ZnZr2N in R-3m
functional: PET-OMat-S (machine-learned potential)
remark: without LO-TO splitting
highest-frequency Γ mode without LO–TO splitting: 507 1/cm

CaGeP<sub>2</sub>O<sub>8</sub> in C2/m
functional: PBEsol
remark: without LO-TO splitting
highest-frequency Γ mode without LO–TO splitting: 1194 1/cm

zincblende HgTe
functional: PET-MAD-S 1.6+D3(BJ) (machine-learned potential)
remark: without LO-TO splitting
highest-frequency Γ mode without LO–TO splitting: 104 1/cm
lab value: HgTe (zinc blende, F-43m): highest zone-centre phonon 116 cm⁻¹ (film, 1.5 K, resonant Raman scattering)

Ti2SiC in R3m
functional: PET-OMat-S (machine-learned potential)
remark: without LO-TO splitting
highest-frequency Γ mode without LO–TO splitting: 631 1/cm

MgCdZnSe3 in P1
functional: PBEsol
remark: without LO-TO splitting
highest-frequency Γ mode without LO–TO splitting: 288 1/cm

YCuAu<sub>4</sub> in R3m
functional: PBEsol
remark: without LO-TO splitting
highest-frequency Γ mode without LO–TO splitting: 260 1/cm

SrLaAg<sub>2</sub>Sb<sub>2</sub> in P-3m1, constrained to the SrLaPd<sub>2</sub>Sb<sub>2</sub> lattice
functional: PBEsol
remark: without LO-TO splitting
highest-frequency Γ mode without LO–TO splitting: 206 1/cm

CdZn<sub>5</sub>S<sub>4</sub>Se<sub>2</sub> in P3m1, strained +2.25% in shear between [11-20] and [1-100]
functional: r²SCAN
remark: without LO-TO splitting
highest-frequency Γ mode without LO–TO splitting: 335 1/cm

Pd<sub>4</sub>Ni in I4/mmm, uniaxial ε_[110] = +2%, ε<sub>⊥</sub> = 0
functional: MEAM (force field)
remark: without LO-TO splitting
highest-frequency Γ mode without LO–TO splitting: 216 1/cm

CaB<sub>2</sub>TiO<sub>6</sub> in R-3c, constrained to the CaB<sub>2</sub>HfO<sub>6</sub> lattice
functional: MACE-MPA-0 (machine-learned potential)
remark: without LO-TO splitting
highest-frequency Γ mode without LO–TO splitting: 1121 1/cm

Mg<sub>2</sub>Hg<sub>2</sub>Se<sub>3</sub>Te in R3m, -2% (11-20) biaxial strain
functional: PBEsol
remark: without LO-TO splitting
highest-frequency Γ mode without LO–TO splitting: 309 1/cm

MgZn<sub>4</sub>Se<sub>3</sub>Te<sub>2</sub> in R3m
functional: PBEsol
remark: without LO-TO splitting
highest-frequency Γ mode without LO–TO splitting: 284 1/cm

Ca<sub>3</sub>SeC<sub>3</sub> in Cmmm
functional: PBEsol+D4
remark: without LO-TO splitting
highest-frequency Γ mode without LO–TO splitting: 1684 1/cm

3R-MoSe2 in R3m, +1.5% uniaxial strain along [1-100], other dimensions held
functional: rVV10
remark: without LO-TO splitting
highest-frequency Γ mode without LO–TO splitting: 325 1/cm
lab value: MoSe2 (2H, P63/mmc): highest zone-centre phonon 353 cm⁻¹ (few layers, film, 2 layers, 300 K, confocal Raman)

trigonal AgC<sub>2</sub>N<sub>3</sub>
functional: PBEsol
remark: without LO-TO splitting
highest-frequency Γ mode without LO–TO splitting: 2376 1/cm

PbHg<sub>5</sub>S<sub>2</sub>Te<sub>4</sub> in P3m1
functional: r²SCAN
remark: without LO-TO splitting
highest-frequency Γ mode without LO–TO splitting: 240 1/cm